Simulation summary

According to HSE06 hybrid DFT, the (010) surface of LaSeO3F (space group P-1) (13.4 Å film) has an EA of 0.91 eV. According to SevenNet-0 (machine-learned potential), Li5CuO4 (space group #12) has a frequency of the lowest Γ-point optical mode (negative values denote imaginary frequencies) of 194.5 cm⁻¹. According to PET-OMAD-S+D3(BJ) (machine-learned potential), AlGeP (space group #156) has an enthalpy of formation of -0.29 eV per atom. According to PET-MAD-S 1.6 (machine-learned potential), the (100) surface of PdGa3 (space group Cmcm) (5.1 Å film) has a specific surface energy of 0.93 J/m^2. At the DFT-LDA level, a neutral vacant In site (Va_{In}) (site 4 of 4) in In6P2As3Sb (space group #25) (pure-element reservoirs, 24-atom supercell) (remark: doubtful) shows a formation enthalpy of 2.49 eV. According to HISS, the (001) surface plane of ZnWO4 (zinc tungstate) (space group #14) (10.3 Å slab) (remark: doubtful: it includes the strain energy of another functional's geometry) has a specific surface energy of 0.66 J/m^2. According to r²SCAN+SOC, Sr2Ca2Pt2Pd (space group #160) has a mean atomic volume of 26.0 A^3/atom. According to DFT (PBEsol), a substitutional Mn impurity at the Fe site (Mn_{Fe}) in Sr2FeGa3 (space group #194) (on 1 of 6 sublattice sites) (remark: not the ground state) has a lattice constant a of 5.878 Å, a c of 8.492 Å, a mean dopant–neighbour distance over the 6 closest atoms of 2.657 Å and an atomic volume change ΔΩ/Ω_0 of 0.496 %. According to HSE06 hybrid DFT, ordered Cs1.5K0.5ScInO4 (space group #12) has a mean atomic volume of 16.1 A^3/atom. According to HSE06 hybrid DFT, the TaAlSi (0001) surface (space group #153) (9.0 Å slab) has an average DOS within approximately ±0.2 eV of the Fermi level of 0.341 states/eV per atom. At the DFT-LDA level, a neutral Zr vacancy (4-fold site) in Zr3PbO8 (space group I-42m) (24-atom cell) shows a M_tot per cell of 3.999 μ_B and a maximum atom-resolved spin moment of 0.590 μ_B. According to r2SCAN meta-GGA, the YPtPdIn (110) surface (space group #216) (7.1 Å slab) has an average DOS within approximately ±0.2 eV of the Fermi level of 0.564 states/eV per atom. According to DFT-LDA, ordered LiTiPtAl0.5Ga0.5 (space group #99) has an average DOS within approximately ±0.4 eV of the Fermi level of 0.487 states/eV per atom. At the MS0 level, ordered CaGa3Si0.5Ge0.5 (space group #38) (remark: doubtful: it includes the strain energy of another functional's geometry) shows an enthalpy of formation of -0.28 eV per atom. According to PET-OMat-S (machine-learned potential), Co3IrAl3Ga (space group #47) has a bulk modulus B of 184 GPa. At the HSE12s+SOC level, FeB-type TiSi (space group Pnma) shows an average DOS within approximately ±0.4 eV of the Fermi level of 0.263 states/eV per atom. According to WC, the NbMo (100) surface (space group #129) (4.5 Å slab) (remark: doubtful: it includes the strain energy of another functional's geometry) has a specific surface energy of 2.71 J/m^2. According to PET-OMAD-S (machine-learned potential), Ti2SnN (space group #194) has a frequency of the lowest Γ-point optical mode (negative values denote imaginary frequencies) of 66.08 cm⁻¹. At the r2SCAN meta-GGA level, a substitutional Bi impurity at the Te site (Bi_{Te}) in ordered BeSe0.5Te0.5 (space group #122) (on 1 of 16 sublattice sites) shows a lattice constant a of 5.431 Å, a c of 10.77 Å, a mean dopant–neighbour distance over the 4 closest atoms of 2.500 Å and an atomic volume change ΔΩ/Ω_0 of 0.328 %. According to r2SCAN meta-GGA, a neutral vacant Cr site (Va_{Cr}) in FeCr2O4 (iron chromite) (space group #63) (42-atom simulation cell) (remark: doubtful: the moment doesn't fit the electron count, so bands are partly filled on this k-mesh) has a M_tot per cell of 3.248 μ_B and a maximum atom-resolved spin moment of 3.769 μ_B. At the r2SCAN meta-GGA level, Pb substituting for Ta (site 2 of 2) in SrTa4O11 (space group P6322) (1 in 8) shows a substitutional energy of 9.76 eV. According to r2SCAN meta-GGA, the (10-10) surface of rhombohedral Ni3Se2 (space group R32) (8.6 Å film) has an average nearest-neighbour interatomic distance of 2.272 Å, a geometric slab thickness excluding atomic radii of 7.656 Å and a shortest nearest-neighbor distance of 2.194 Å. According to HSE06 hybrid DFT, a neutral Zr vacancy (site 2 of 4) in Zr2B (space group R3m) (24-atom cell, Zr-rich) (remark: doubtful: it includes the strain energy of another functional's geometry) has a formation enthalpy of 4.54 eV. According to PET-OMat-S (machine-learned potential), Sc2MgS4 (space group #227) has a mean atomic volume of 21.9 A^3/atom. Experimentally, it has a volume of 21.43 Å³/atom (diffraction).